TiSi3C4 (Amm2), +1.5% uniaxial strain along [010] by r2SCAN => a 3.132 Å, unit cell dimension b 6.410 Å, lattice parameter c 8.852 Å, mass density 3.366 g/cm3, average nearest-neighbor distance ⟨dNN⟩ 1.909 Å, minimum distance from Si to its nearest neighbors 1.889 Å
NaCd2InSe4 (I-42m) by PBEsol => C33 44.71 GPa, C44 15.62 GPa, ω_max(Γ) of the simulation cell 208.0 1/cm, Poisson's ratio (Hill) 0.379, aggregate compressional wave velocity VP 3.366 km s⁻¹, transverse elastic wave velocity in the polycrystal 1.487 km s⁻¹
B2 RuAl (Pm-3m), +3% shear strain between [001] and [110] by PBEsol+DMFT => maximum dynamically screened moment of a d shell in the paramagnetic state 0.149 μ_B, highest instantaneous on-site magnetic moment of the d electrons 1.406 μ_B, quasiparticle mass renormalization 1.202
SnCa2O4 (Pbam), biaxially strained by +1.5% in the (001) plane by PET-MAD-S 1.6 (machine-learned potential) => mean atomic volume 13.3 Å^3/atom [experiment: unstrained SnCa2O4 (Pbam): volume = 13.02 Å³/atom (diffraction)]
SnAg2SeSTe (Cc) by PBEsol => mean atomic volume 27.4 Å^3/atom
Rh3La2Ge (R-3m), biaxially strained by -1.5% in the (0001) plane by HSE06 => mean atomic volume 18.5 Å^3/atom
Ba4SrTe5 (R-3m) by PBEsol => hole conductivity effective mass (directional harmonic mean) 0.362 m_0, G_Hill 18.42 GPa, VRH Young's modulus 46.54 GPa, C11 55.84 GPa, C12 17.24 GPa
SrCaIr2Si2 (P4mm) by HSE06 => lowest q = 0 optical phonon frequency ν_opt (minus sign if imaginary) 109.3 1/cm
Al3Rh2Mn (P4/mmm) by HSE06 (remark: doubtful; without LO-TO splitting) => highest optical phonon frequency at Γ 395 1/cm
Sc3HF2Br3I3 (Cm) by rVV10 => bulk modulus B0 34 GPa
VZnCuO4 (Cmcm) by r2SCAN => relative permittivity εr (electronic contribution, averaged over directions) 6.145, orientationally averaged refractive index in the long-wavelength limit 2.479
Na2LiSb (P63/mmc) by r2SCAN+D3(BJ) => mean atomic volume 24.9 Å^3/atom
In3Ga2B2As7 (R3m), on the lattice of In3Ga2B2P7 by r2SCAN => average nearest-neighbor distance ⟨dNN⟩ 2.259 Å, average distance from the As site to its first coordination shell 2.333 Å
BaSrAl4S4Se4 (C222), at 2 GPa by PBEsol => lowest q = 0 optical phonon frequency ν_opt (minus sign if imaginary) 33.95 1/cm, relative permittivity εr (electronic contribution, averaged over directions) 5.359, orientationally averaged refractive index in the long-wavelength limit 2.315
ZrRhPdAu (Pmmm), +0.8% uniaxial strain along [010] by r2SCAN => theoretical Eg 0.00 eV
PtCa2LaBa (P4/mmm) by PET-OMat-S (machine-learned potential) (remark: without LO-TO splitting) => highest optical phonon frequency at Γ 183 1/cm
Cd3ZnTe4 (P3m1) by PET-OMat-S (machine-learned potential) => ΔEf -0.45 eV atom⁻¹
Rh2FeNb3 (P4/mmm) by HSE03 (remark: doubtful) => mean atomic volume 15.4 Å^3/atom
Ca4TeSe3 (Pm-3m) by r2SCAN => mass density 3.916 g/cm3, average nearest-neighbor distance ⟨dNN⟩ 3.030 Å, a 6.060 Å, mean distance d_avg of the 6 nearest atoms from the Ca site 3.030 Å
GeMg4SeTe4 (I4/mmm), pressure: 4 GPa by r2SCAN => mean atomic volume 23.8 Å^3/atom
HfZrPtSe3STe2 (Cm) by rVV10 => G_Hill 19.84 GPa, VRH Young's modulus 49.91 GPa, ω_max(Γ) of the simulation cell 352.4 1/cm, Poisson's ratio (Hill) 0.258
Ta3Ge2Sn (P3m1) by PET-OMat-S (machine-learned potential) => lowest q = 0 optical phonon frequency ν_opt (minus sign if imaginary) 20.27 1/cm
Be2FrBO3F2 (R32), biaxially strained by -2% in the (0001) plane by r2SCAN => static dielectric constant κ 5.0
NbLaCa2O6 (C2/m) by PBEsol => theoretical minimum direct energy gap 3.221 eV
ZnWN2 (P63/mmc) by PBEsol => mean atomic volume 9.8 Å^3/atom
In5N3As2 (R-3m) by rMS-RPBEl => theoretical Eg 0.00 eV
HfSeH2 (R3m), -1.5% biaxial strain in the (0001) plane by BLYP => lowest q = 0 optical phonon frequency ν_opt (minus sign if imaginary) 159.6 1/cm
GaLiSTe (Cc) by BLYP => electron effective mass 0.29 m_0
Al2NP (Pmn21), biaxially strained by +3% in the (001) plane by evGW0@r2SCAN => theoretical Eg 1.50 eV
Fe4LaCa3C4 (I4mm) by BEEF-vdW => ΔEf -0.10 eV atom⁻¹
Au2HgGeTe4 (I-42m) by mBEEF => mean atomic volume 30.8 Å^3/atom
ZrBaAs2O8 (P-3) by HSE06 => theoretical minimum direct energy gap 5.962 eV